DFT results

YMg₂Fe₉ intermetallic (space group R-3m, No. 166) was studied in DFT (r2SCAN), where its volume equals 14.7 Å³ per atom.

C₁₆H₁₂N₂ClF (space group P-1, No. 2) was studied in HSE06+D3, where its volume equals 10.3 Å³ per atom.

Within DFT (r2SCAN), Ca₂Cu₆P₅ (calcium copper phosphide) (space group I4/mmm, No. 139) is found to have a volume of 14.9 Å³ per atom.

Ba₄Cr₃O₁₀ (barium chromium oxide) (space group I4/mmm, No. 139) was studied in DFT (r2SCAN), where its volume equals 13.2 Å³ per atom.

Within DFT (r2SCAN), ordered Mg₀.₁₂₅Zn₀.₈₇₅O (space group Cm, No. 8) is found to have a volume of 11.8 Å³ per atom.

YTaC₂ (yttrium tantalum carbide) (space group R-3m, No. 166) was studied in DFT (r2SCAN), where its volume equals 13.2 Å³ per atom.

Cu₅MgO₈ (copper magnesium oxide) (space group I-4m2, No. 119) was studied in r2SCAN+U, where its volume equals 10.1 Å³ per atom.

cubic Laves phase HfNi₂ was studied in DFT-PBEsol, where its volume equals 13.3 Å³ per atom. When it is measured, the volume is 13.72 Å³/atom (diffraction).

LuV₂O₆ (lutetium vanadium oxide) (space group C2/m, No. 12) was studied in hybrid DFT (HSE06), where its volume equals 11.9 Å³ per atom.

Within DFT (r2SCAN), GdAsO₃ (space group P2₁/c, No. 14) is found to have a volume of 13.0 Å³ per atom.

Within r2SCAN+rVV10, Rb₂Na₄Co₂O₅ (rubidium sodium cobalt oxide) (space group P4₂/mnm, No. 136) is found to have a volume of 15.7 Å³ per atom. As measured, Rb2Na4Co2O5 (P42/mnm) has a volume of 16.47 Å³/atom (diffraction).

Within DFT (r2SCAN), L10 CuAu (space group P4/mmm, No. 123) is found to have a volume of 14.5 Å³ per atom. When it is measured, the volume is 14.39 Å³/atom (diffraction).

Within DFT (r2SCAN), ThHg₂Sn intermetallic (space group Fm-3m, No. 225) is found to have a volume of 25.5 Å³ per atom.

Within DFT (r2SCAN), cobalt digermanide (CoGe₂) (space group I4/mcm, No. 140) is found to have a volume of 13.7 Å³ per atom.

Within DFT (r2SCAN), Fe₉ZnGe₂ (iron zinc germanide) (space group P-3m1, No. 164) is found to have a volume of 12.0 Å³ per atom.

CaCo₂GeN (space group Cmcm, No. 63) was studied in DFT (r2SCAN), where its volume equals 13.5 Å³ per atom.